Computed values

When tongbaite (trichromium dicarbide) is calculated with r2SCAN+rVV10, the lattice parameter a is 5.525 angstrom, the cell length b is 2.790 angstrom and the length of lattice vector c is 11.467 angstrom. Experimentally, it has a = 5.54, b = 2.833, c = 11.494 Å (diffraction, on the paper's own axes).